Calculations on Mg4SnPbO8 (F-43m) with PBE yield an optical anisotropy Δn (ne − no) of 0.000.
Calculations on the Cd₂AsCl (11-20) surface (#156) (6.6 Å film) with WC yield an ionization potential of 5.31 eV.
With PBEsol, we obtain for CuAu I a volume per atom of 14.4 Å^3/atom. As measured, CuAu (P4/mmm) has a volume of 14.39 Å³/atom (diffraction).
With HSE06, we obtain for the In₃P₂Sb (100) surface (#119) (4.3 Å film) a calculated lowest direct band-gap energy E_dir of 1.768 eV.